First-principles data

| Compound | Space group | System | Theory | Remark | Result | expt. |
|---|---|---|---|---|---|---|
| Mg12SeS22 | P3 | - | DFT-HSE06 | - | crystal density 2.64 g cm⁻³; energy relative to competing phases 48 meV/atom | - |
| WTa7 | Pm-3 | - | revTPSS | - | crystal density 16.95 g cm⁻³; density of states at the Fermi energy 1.23 per eV per atom | - |
| BiSbTe | P3m1 | - | r2SCAN+rVV10 | - | magnetization M 0.0 μ_B/atom | - |
| NiCoZrYSb2 | R3m | - | DFT-r2SCAN | - | ΔHf -0.9 eV/atom | - |
| Na2Si2O5 | I41 | - | DFT-r2SCAN | - | V/N 14 Å³ per atom | Na2Si2O5 (P21/c): volume 13.64 Å³/atom (diffraction) |
| TiHfPb2O6 | R3 | - | DFT-r2SCAN | - | magnetization M 0.0 μ_B/atom | - |
| BiAgBa2 | Fm-3m | element: Ag | r2SCAN+rVV10, harmonic | - | RMS displacement of Ag along one axis at 298 K (r2SCAN) 0.184 angstrom | - |
| NiP | Fm-3m | - | DFT-r2SCAN | - | αV/3 at room temperature (r2SCAN, full QHA) 6.2 ppm/°C; fraction of the positive contribution to thermal expansion canceled by modes with negative Grüneisen parameters at room temperature (r2SCAN) 24 %; estimated high-temperature product of volumetric thermal expansion coefficient and isothermal bulk modulus (r2SCAN) 1.21 MPa/K | - |
| LaInO3 | P63cm | - | DFT-HSE06 | - | calculated bandgap 3.7 eV | - |
| Os3Ti2Sc(001) slab | P4/mmm | - | DFT-PBEsol | - | surface energy γ 2.7 J m-2 | - |
| ZrRb2Te3 | P21/c | temperature: 300 | Boltzmann equation in r2SCAN | - | mean fractional phonon linewidth at room temperature from r²SCAN Boltzmann transport calculations 8.38 % | - |
| ReW2TaS8 | Amm2 | - | DFT-r2SCAN | - | calculated EP at the smallest direct gap 0.02 eV | - |
| BF15C2Se | P1 | gap: G0W0 | derived from HSE06, and from the Bethe-Salpeter equation (on r2SCAN's bands, from G0W0's gap), with any spin-orbit correction | - | E_opt (lowest bright exciton, with any SOC correction) 5.86 eV | - |
| YBiB15C11N15H26Te3 | P1 | - | DFT-HSE06 | - | calculated bandgap 1.8 eV | - |
| SnIn4Te4 | I-4 | - | DFT-HSE06 | - | calculated bandgap 1.3 eV | - |
| ZrMgSb | I4/mmm | - | DFT-r2SCAN | - | magnetization M 0.0 μ_B/atom | - |
| HfIrSn | P-62m | - | DFT-r2SCAN | - | ΔHf -0.8 eV/atom | - |
| TlSc2PS2 | P-3m1 | - | DFT-r2SCAN | - | ΔHf -1.6 eV/atom | - |
| NiDySb2(001) slab | P4/nmm | no spin | DFT-r2SCAN | - | WF 4.7 eV | - |
| Bi5PbBa4 | Pmmm | - | r2SCAN+rVV10 | - | K0 36 GPa | - |
| KSrLa3Te10 | I4mm | - | DFT-r2SCAN | - | LSPR quality factor −ε′/ε″ (λ = 1064 nm) 3.26; absolute reflectance anisotropy between polarizations at 1064 nm 68 points | - |
| VCuLi2Se2S2 | Cmm2 | - | DFT-HSE06 | - | calculated bandgap 2.2 eV | - |
| Al2BeCSe2 | I-4m2 | temperature: 300 | DFT-r2SCAN | - | phonon thermal conductivity κph in the direction where it is highest, from the Boltzmann equation with r2SCAN at room temperature 58.46 W/(m K); κL (avg., isotopically pure, 300 K, r2SCAN-BTE) 58.09 W/(m K); r2SCAN BTE 4ph share of heat-carrying phonon scattering at room temperature 4.2 %; Λ50 at room temperature (phonon BTE, r2SCAN) 153.7 nm; κ_lat along the a axis at room temperature from the phonon Boltzmann equation in r2SCAN 58.46 W/(m K); κL along b at room temperature (r2SCAN, phonon BTE) 58.46 W/(m K) | - |
| ZnSi2PN5 | P21 | (20-1) surface | DFT-r2SCAN | may be polar | surface energy γ 1.6 J m-2 | - |